hcp aluminium (+1.6% strain along [0001], no Poisson relaxation) was studied in r2SCAN+D3(BJ), where its near-Fermi-level density of states (DOS, window half-width ≈ 0.2 eV) equals 0.385 states/eV per atom and its average Fermi velocity equals 15.14 10⁵ m/s.
When Pu2O2S (P-3m1) is measured, the volume is 18.13 Å³/atom (diffraction). plutonium(III) oxysulfide in P-3m1, No. 164 was studied in DFT (PBEsol), where its atomic volume equals 16.5 A^3/atom.
Pt$_{2}$S$_{2}$SeTe in P1, No. 1 (Cm ordered phase, 54% dissimilar pairs) was studied in r2SCAN+rVV10 (remark: doubtful: it includes the strain energy of another functional's geometry), where its ΔE relative to the Cm ordered structure (46% unlike pairs) equals -10.81 meV per atom.
Al$_{2}$GeMn in Cmcm, No. 63 was studied in DFT (PBEsol), where its atomic volume equals 14.4 A^3/atom.
CdTe$_{2}$Zn in Pna2$_{1}$, No. 33 (-3.6% strain along [001], no Poisson relaxation) was studied in PET-OMat-S (machine-learned potential), where its E(ε) − E(0) equals 10.04 meV per atom and its uniaxial tensile stress (negative in compression) equals -2.799 GPa.
Within r2SCAN meta-GGA, MnNiRhZn in Pmmm, No. 47 (remark: doubtful) is found to have an average Fermi velocity of 4.867 10⁵ m/s.
C$_{12}$H$_{6}$N$_{2}$O$_{2}$S in P2$_{1}$/c, No. 14 (at a pressure of 4 GPa) was studied in HSE06+D3, where its average electron effective mass equals 2.82 m_0.
C$_{12}$H$_{14}$MnN$_{4}$O$_{14}$ in P-1, No. 2 was studied in r2SCAN+rVV10, where its highest spin moment of any atom equals 4.030 μ_B.
Within HISS, AlAuCuInTe$_{4}$ in I-4, No. 82 ((110) plane strained biaxially by -1.6%) is found to have a calculated direct band gap of 1.114 eV, an E(ε) − E(0) of 4.846 meV per atom and a mean in-plane stress (negative in compression) of -1.641 GPa.
In experiments on SiO2 (P3121), the volume is 12.62 Å³/atom (diffraction). silicon(IV) oxide in C2/m, No. 12 was studied in DFT (PBEsol), where its atomic volume equals 8.2 A^3/atom.
LiLuRhSb in F-43m, No. 216 was studied in r2SCAN+rVV10, where its average electron effective mass equals 0.33 m_0.
C$_{5}$GeSn$_{2}$ in Imm2, No. 44 was studied in SevenNet-l3i5 (machine-learned potential) (remark: doubtful: it relaxed to a cell whose proportions differ from the given one's by over 8%), where its E$_{form}$ equals 0.96 eV/atom.
InVO4 in I41/a (+4.5% shear strain between [100] and [001]) was studied in HSE06 hybrid DFT, where its mean nearest-neighbour distance equals 1.795 angstrom, its minimum first-shell coordination distance d$_{min}$ of V equals 1.709 angstrom and its maximum distance from V to its first-shell neighbors equals 1.728 angstrom.
Within vdW-DF2, C$_{2}$Nb$_{2}$SiTa$_{2}$ in R3m, No. 160 (+2.4% biaxial strain in (0001), no Poisson relaxation) is found to have a near-Fermi-level density of states (DOS, window half-width ≈ 0.2 eV) of 0.616 states/eV per atom.
Within WC, N$_{2}$OTaY in P4mm, No. 99 (remark: doubtful: it relaxed to a cell whose proportions differ from the given one's by over 8%) is found to have an average electron effective mass of 0.21 m_0.
LaCoGe6 in P4/mmm was studied in DFT (PBEsol), where its E$_{form}$ equals -0.22 eV/atom.
Within DFT (PBEsol), AuCs$_{5}$O$_{2}$Se in P4/mmm, No. 123 is found to have a min. optical phonon freq. at Γ (imag. as negative) of 23.24 1/cm, a photon energy at which the absorption coefficient reaches 10 μm⁻¹ of 2.558 eV, a power reflection coefficient at 589 nm of 15.60 %, a refractive index n (λ = 589 nm) of 2.304, an absorption index k at 589 nm of 0.052 and a refractive index n (λ = 193 nm) of 1.525.
When TiAl (tetragonal P4/mmm) is measured, a = 2.831, c = 4.067 Å (phase in multiphase Ta-doped Ti-Al alloy, XRD Rietveld refinement). When TiAl (γ, P4/mmm) is measured, the density is 3.83 g/cm³. Within r2SCAN meta-GGA, gamma-TiAl in P4/mmm is found to have a D$_{calc}$ of 3.871 g/cm³, a mean nearest-neighbour distance of 2.814 angstrom, a lattice parameter a of 2.814 angstrom, a length of lattice vector c of 4.054 angstrom and an average Al-site bond length (12 nearest neighbors) of 2.832 angstrom.
Ca$_{2}$GaIrO$_{6}$ in C2/m, No. 12 was studied in DFT-LDA, where its highest spin moment of any atom equals 0.002 μ_B and its near-E$_{F}$ spin polarization equals -10.24 %.
Within PBEsol+SOC, CoGaMnTi in F-43m, No. 216 ((001) plane strained biaxially by -0.8%) is found to have a near-Fermi-level density of states (DOS, window half-width ≈ 0.2 eV) of 1.060 states/eV per atom, a highest spin moment of any atom of 0.903 μ_B and a largest orbital moment magnitude on any atom of 0.044 μ_B.
Within rev-vdW-DF2, Mo$_{4}$S$_{6}$SeTe in P1, No. 1 is found to have an atomic volume of 19.2 A^3/atom.
3R-moly disulfide in R3m, No. 160 (+6.75% shear deformation between [11-20] and [0001]) was studied in HSE06+D3, where its calculated band gap equals 1.56 eV.
La$_{2}$O$_{6}$SrTi in R-3, No. 148 was studied in LAK, where its atomic volume equals 15.1 A^3/atom.
BaNbP$_{2}$ in R-3m, No. 166 was studied in r2SCAN meta-GGA, where its elastic tensor component C$_{13}$ equals 62.14 GPa, its elastic tensor component C$_{33}$ equals 175.6 GPa, its elastic tensor component C$_{44}$ equals 75.29 GPa, its Hill-averaged Poisson ratio equals 0.246, its longitudinal acoustic velocity (polycrystalline average) equals 5.397 km/s and its transverse elastic wave velocity in the polycrystal equals 3.134 km/s.
Ta4AuC2As in P-6m2 (+1.6% biaxial strain in the (0001) plane, other dimensions held) was studied in r2SCAN meta-GGA, where its mean nearest-neighbour distance equals 2.359 angstrom, its minimum first-shell coordination distance d$_{min}$ of Ta equals 2.205 angstrom and its maximum distance from Ta to its first-shell neighbors equals 2.240 angstrom.
Nb3TaO8 in Pmmm was studied in DFT (PBEsol), where its E$_{form}$ equals -2.66 eV/atom.
La2ScAlO6 in C2/m was studied in GW (G0W0@r2SCAN), where its calculated direct band gap equals 5.709 eV.
Within PBEsol+DMFT, Cu2CdS4 in I41/a is found to have a calculated band gap of 0.00 eV.
Within DFT-LDA, AsHgP in R3m, No. 160 (remark: doubtful: it includes the strain energy of another functional's geometry) is found to have an E$_{form}$ of 0.15 eV/atom.
Within HSE12, CoRu$_{7}$ in Fm-3m, No. 225 ((001) plane strained biaxially by +1.6%) is found to have an atomic volume of 13.1 A^3/atom.
Within DFT (PBEsol), CoRh$_{2}$Se$_{4}$ in C2/m, No. 12 is found to have a lattice parameter a of 11.86 angstrom, a b-axis lattice constant of 3.652 angstrom, a length of lattice vector c of 6.305 angstrom, a D$_{calc}$ of 8.141 g/cm³, a mean nearest-neighbour distance of 2.427 angstrom and a cell angle beta (conventional cell) of 119.8 degrees.
Ta7Mo in I4/mmm was studied in DFT-LDA, where its near-Fermi-level density of states (DOS, window half-width ≈ 0.2 eV) equals 1.230 states/eV per atom.